Calculated properties

According to GGA-PBEsol, cesium sodium indium chloride (CsNa2InCl6) [R3] has a single-crystal elastic constant C33 of 27.15 GPa, a single-crystal elastic constant C44 of 5.85 GPa, a Poisson's ratio ν_H in the Hill approximation of 0.325, a longitudinal wave velocity of the polycrystalline aggregate of 2.824 km s⁻¹, an isotropic aggregate V_S of 1.439 km s⁻¹ and a Debye temperature Θ_D from the average sound velocity of 157.5 K.
At the HSE level, Nb3Al3Si2C4 [P-3m1] shows a single-crystal elastic constant C33 of 334.6 GPa, a single-crystal elastic constant C44 of 48.07 GPa, a Poisson's ratio ν_H in the Hill approximation of 0.310, a longitudinal wave velocity of the polycrystalline aggregate of 7.516 km s⁻¹, an isotropic aggregate V_S of 3.944 km s⁻¹ and a Debye temperature Θ_D from the average sound velocity of 569.3 K.
At the GGA-PBEsol level, yttrium scandium indium nitride (YSc2InN4) [P4/mmm] shows a single-crystal elastic constant C33 of 348.4 GPa, a single-crystal elastic constant C44 of 135.3 GPa, a Poisson's ratio ν_H in the Hill approximation of 0.220, a longitudinal wave velocity of the polycrystalline aggregate of 7.859 km s⁻¹, an isotropic aggregate V_S of 4.709 km s⁻¹ and a Debye temperature Θ_D from the average sound velocity of 670.5 K.
According to GGA-PBEsol, MgLaGa2 [P4/mmm] has a single-crystal elastic constant C33 of 108.7 GPa, a single-crystal elastic constant C44 of 45.08 GPa, a Poisson's ratio ν_H in the Hill approximation of 0.228, a longitudinal wave velocity of the polycrystalline aggregate of 4.405 km s⁻¹, an isotropic aggregate V_S of 2.614 km s⁻¹ and a Debye temperature Θ_D from the average sound velocity of 305.2 K.
At the GGA-PBEsol level, MnCrAl intermetallic [P4/nmm] shows a single-crystal elastic constant C33 of 307.1 GPa, a single-crystal elastic constant C44 of 144.3 GPa, a Poisson's ratio ν_H in the Hill approximation of 0.244, a longitudinal wave velocity of the polycrystalline aggregate of 7.788 km s⁻¹, an isotropic aggregate V_S of 4.531 km s⁻¹ and a Debye temperature Θ_D from the average sound velocity of 659.1 K.
At the HSE level, Sr4ZnTl intermetallic [P4/mmm] shows a single-crystal elastic constant C33 of 29.74 GPa, a single-crystal elastic constant C44 of 14.00 GPa, a Poisson's ratio ν_H in the Hill approximation of 0.180, a longitudinal wave velocity of the polycrystalline aggregate of 2.966 km s⁻¹, an isotropic aggregate V_S of 1.854 km s⁻¹ and a Debye temperature Θ_D from the average sound velocity of 177.4 K.
According to HSE12s, Ca3MoO6 [R-3] has a single-crystal elastic constant C33 of 171.5 GPa, a single-crystal elastic constant C44 of 51.44 GPa, a Poisson's ratio ν_H in the Hill approximation of 0.299, a longitudinal wave velocity of the polycrystalline aggregate of 7.174 km s⁻¹, an isotropic aggregate V_S of 3.842 km s⁻¹ and a Debye temperature Θ_D from the average sound velocity of 535.0 K.
At the GGA-PBEsol level, AgLa2 intermetallic [P4/mmm] shows a single-crystal elastic constant C33 of 43.53 GPa, a single-crystal elastic constant C44 of 27.19 GPa, a ħω_p (directional average) of 3.832 eV, an in-plane Drude plasma frequency of 4.167 eV, an ω_p ∥ c of 3.053 eV and a ρ_0λ averaged over transport directions of 12.38 10⁻¹⁶ Ω m².
At the HSE06+D3(BJ) level, Hf3S4Te2 [P3m1] shows a single-crystal elastic constant C33 of 56.24 GPa, a single-crystal elastic constant C44 of 16.63 GPa and a Poisson's ratio ν_H in the Hill approximation of 0.209.
At the GGA-PBEsol level, strontium gallium antimonide (SrGaSb) [P3m1] shows a single-crystal elastic constant C33 of 47.05 GPa, a single-crystal elastic constant C44 of 31.67 GPa, a Poisson's ratio ν_H in the Hill approximation of 0.286, a longitudinal wave velocity of the polycrystalline aggregate of 3.526 km s⁻¹, an isotropic aggregate V_S of 1.929 km s⁻¹ and a Debye temperature Θ_D from the average sound velocity of 209.9 K.
According to GGA-PBEsol, WPt3Zn2 [P4/mmm] has a single-crystal elastic constant C33 of 304.6 GPa, a single-crystal elastic constant C44 of 96.59 GPa, a Poisson's ratio ν_H in the Hill approximation of 0.312, a longitudinal wave velocity of the polycrystalline aggregate of 4.549 km s⁻¹, an isotropic aggregate V_S of 2.379 km s⁻¹ and a Debye temperature Θ_D from the average sound velocity of 325.8 K.
At the GGA-PBEsol level, strontium titanium antimonide (SrTiSb) [I4/mmm] shows a single-crystal elastic constant C33 of 42.27 GPa, a single-crystal elastic constant C44 of 31.20 GPa, a Poisson's ratio ν_H in the Hill approximation of 0.230, a longitudinal wave velocity of the polycrystalline aggregate of 3.878 km s⁻¹, an isotropic aggregate V_S of 2.296 km s⁻¹ and a Debye temperature Θ_D from the average sound velocity of 253.2 K.
According to rVV10, PbAs2Te4 [R-3m] has a single-crystal elastic constant C33 of 50.65 GPa, a single-crystal elastic constant C44 of 34.62 GPa and a Poisson's ratio ν_H in the Hill approximation of 0.245.
According to GGA-PBEsol, lanthanum rhodium fluoride (LaRhF6) [R-3] has a single-crystal elastic constant C33 of 38.98 GPa, a single-crystal elastic constant C44 of 22.87 GPa, a longitudinal wave velocity of the polycrystalline aggregate of 2.228 km s⁻¹ and a Debye temperature Θ_D from the average sound velocity of 202.6 K.
At the GGA-PBEsol level, Nb2W3C2N3 [P-6m2] shows a single-crystal elastic constant C33 of 808.8 GPa, a single-crystal elastic constant C44 of 203.1 GPa, a Poisson's ratio ν_H in the Hill approximation of 0.251, a longitudinal wave velocity of the polycrystalline aggregate of 7.184 km s⁻¹, an isotropic aggregate V_S of 4.143 km s⁻¹ and a Debye temperature Θ_D from the average sound velocity of 626.5 K.
At the GGA-PBEsol level, LaHfSbO6 [P312] shows a single-crystal elastic constant C33 of 148.8 GPa, a single-crystal elastic constant C44 of 57.09 GPa, a Poisson's ratio ν_H in the Hill approximation of 0.323, a longitudinal wave velocity of the polycrystalline aggregate of 5.498 km s⁻¹, an isotropic aggregate V_S of 2.814 km s⁻¹ and a Debye temperature Θ_D from the average sound velocity of 386.8 K.
At the GGA-PBEsol level, Hf2AlB6 [P6/mmm] shows a single-crystal elastic constant C33 of 386.6 GPa, a single-crystal elastic constant C44 of 189.6 GPa, a Poisson's ratio ν_H in the Hill approximation of 0.182, a longitudinal wave velocity of the polycrystalline aggregate of 7.493 km s⁻¹, an isotropic aggregate V_S of 4.670 km s⁻¹ and a Debye temperature Θ_D from the average sound velocity of 728.1 K.
At the rVV10 level, titanium zirconium tantalum sulfide (TiZrTaS6) [P3m1] shows a single-crystal elastic constant C33 of 50.00 GPa, a single-crystal elastic constant C44 of 12.63 GPa and a Poisson's ratio ν_H in the Hill approximation of 0.237.
At the PBE0+SOC level, magnesium indium tin arsenide (MgIn2SnAs4) [I-42m] shows a single-crystal elastic constant C33 of 80.16 GPa, a single-crystal elastic constant C44 of 37.47 GPa, a Poisson's ratio ν_H in the Hill approximation of 0.288, a longitudinal wave velocity of the polycrystalline aggregate of 4.336 km s⁻¹, an isotropic aggregate V_S of 2.364 km s⁻¹ and a Debye temperature Θ_D from the average sound velocity of 258.6 K.
At the r²SCAN level, scandium zirconium titanium phosphide (ScZrTi2P2) [I4mm] shows a single-crystal elastic constant C33 of 283.6 GPa, a single-crystal elastic constant C44 of 97.24 GPa, a Poisson's ratio ν_H in the Hill approximation of 0.240, a longitudinal wave velocity of the polycrystalline aggregate of 7.219 km s⁻¹, an isotropic aggregate V_S of 4.220 km s⁻¹ and a Debye temperature Θ_D from the average sound velocity of 547.1 K.
At the HSE level, BaScPd2Ga2 intermetallic [P-3m1] shows a single-crystal elastic constant C33 of 80.20 GPa, a single-crystal elastic constant C44 of 2.51 GPa, a Poisson's ratio ν_H in the Hill approximation of 0.421, a longitudinal wave velocity of the polycrystalline aggregate of 3.418 km s⁻¹, an isotropic aggregate V_S of 1.260 km s⁻¹ and a Debye temperature Θ_D from the average sound velocity of 151.3 K.
According to GGA-PBEsol, silver cobalt bromide (Ag2CoBr4) [I-42m] has a single-crystal elastic constant C33 of 18.03 GPa, a single-crystal elastic constant C44 of 7.73 GPa, a maximum zone-centre phonon frequency ω_max of the modelled cell of 243.7 cm⁻¹, a maximum local spin moment of 2.327 μB, a Poisson's ratio ν_H in the Hill approximation of 0.349 and a longitudinal wave velocity of the polycrystalline aggregate of 2.000 km s⁻¹.
At the LDA level, Ir2InGa [P4/mmm] shows a single-crystal elastic constant C33 of 298.8 GPa, a single-crystal elastic constant C44 of 81.78 GPa, a Poisson's ratio ν_H in the Hill approximation of 0.339, a longitudinal wave velocity of the polycrystalline aggregate of 4.602 km s⁻¹, an isotropic aggregate V_S of 2.274 km s⁻¹ and a Debye temperature Θ_D from the average sound velocity of 308.4 K.
At the GGA-PBEsol level, Zr5Co [P4/mmm] shows a single-crystal elastic constant C33 of 133.9 GPa, a single-crystal elastic constant C44 of 47.42 GPa, a Poisson's ratio ν_H in the Hill approximation of 0.343, a longitudinal wave velocity of the polycrystalline aggregate of 4.784 km s⁻¹, an isotropic aggregate V_S of 2.341 km s⁻¹ and a Debye temperature Θ_D from the average sound velocity of 289.0 K.
According to LDA, MgZn2S2Se [I-4m2] has a single-crystal elastic constant C33 of 96.38 GPa, a single-crystal elastic constant C44 of 33.33 GPa, a Poisson's ratio ν_H in the Hill approximation of 0.359, a longitudinal wave velocity of the polycrystalline aggregate of 5.250 km s⁻¹, an isotropic aggregate V_S of 2.460 km s⁻¹ and a Debye temperature Θ_D from the average sound velocity of 300.1 K.
Experimentally, ZrPd2In (Heusler, Fm-3m) has a Debye temperature of 236 K (ceramic, calorimetric, specific heat). At the GGA-PBEsol level, ZrPd2In [P63/mmc] shows a single-crystal elastic constant C33 of 241.9 GPa, a single-crystal elastic constant C44 of 31.17 GPa, a Poisson's ratio ν_H in the Hill approximation of 0.362, a longitudinal wave velocity of the polycrystalline aggregate of 4.725 km s⁻¹, an isotropic aggregate V_S of 2.198 km s⁻¹ and a Debye temperature Θ_D from the average sound velocity of 280.3 K.
At the GGA-PBEsol level, Mo3Ru2Cu3 intermetallic [P-4m2] shows a single-crystal elastic constant C33 of 328.9 GPa, a single-crystal elastic constant C44 of 101.6 GPa and a Poisson's ratio ν_H in the Hill approximation of 0.379.
At the rVV10 level, Ge3S2Se4 [P3m1] shows a single-crystal elastic constant C33 of 33.85 GPa, a single-crystal elastic constant C44 of 8.06 GPa and a Poisson's ratio ν_H in the Hill approximation of 0.314.
At the LDA level, Sr2CdSe2F2 [P-4m2] shows a single-crystal elastic constant C33 of 81.65 GPa, a single-crystal elastic constant C44 of 34.17 GPa, a Poisson's ratio ν_H in the Hill approximation of 0.292, a longitudinal wave velocity of the polycrystalline aggregate of 4.326 km s⁻¹, an isotropic aggregate V_S of 2.345 km s⁻¹ and a Debye temperature Θ_D from the average sound velocity of 282.4 K.
At the GGA-PBEsol level, calcium gold zinc germanide (CaAuZn2Ge) [I4mm] shows a single-crystal elastic constant C33 of 136.6 GPa, a single-crystal elastic constant C44 of 29.52 GPa, a Poisson's ratio ν_H in the Hill approximation of 0.334, a longitudinal wave velocity of the polycrystalline aggregate of 3.916 km s⁻¹, an isotropic aggregate V_S of 1.954 km s⁻¹ and a Debye temperature Θ_D from the average sound velocity of 245.1 K.
At the GGA-PBEsol level, W2Rh3Zn intermetallic [P4/mmm] shows a single-crystal elastic constant C33 of 363.0 GPa, a single-crystal elastic constant C44 of 164.0 GPa, a ħω_p (directional average) of 6.244 eV, an in-plane Drude plasma frequency of 6.590 eV, an ω_p ∥ c of 5.489 eV and a ρ_0λ averaged over transport directions of 8.214 10⁻¹⁶ Ω m².
According to GGA-PBEsol, LaPt2Ag3 intermetallic [P6/mmm] has a single-crystal elastic constant C33 of 234.7 GPa, a single-crystal elastic constant C44 of 45.56 GPa, a ħω_p (directional average) of 4.275 eV, an in-plane Drude plasma frequency of 3.191 eV, an ω_p ∥ c of 5.871 eV and a ρ_0λ averaged over transport directions of 21.09 10⁻¹⁶ Ω m².